First-principles data

Within LDA, B2 YMg is found to have a bulk modulus B of 46 GPa. Measurements on it find a bulk modulus of 42 GPa (Voigt average from measured stiffnesses).
CrAs (Pnma, #62) was studied in RPBE, where its bulk modulus B equals 75 GPa.
GdVO4 (I41/amd) was studied in r2SCAN+rVV10, where its bulk modulus B equals 139 GPa. When it is measured, the bulk modulus is 114.6 GPa (powder, ultrasonic measurements).
Within optB88-vdW, under hydrostatic pressure, ilmenite (FeTiO3) is found to have a bulk modulus B of 190 GPa. In experiments on it, the bulk modulus is 177 GPa (ilmenite, single crystal, isothermal, K' assumed 4, diamond anvil cell XRD).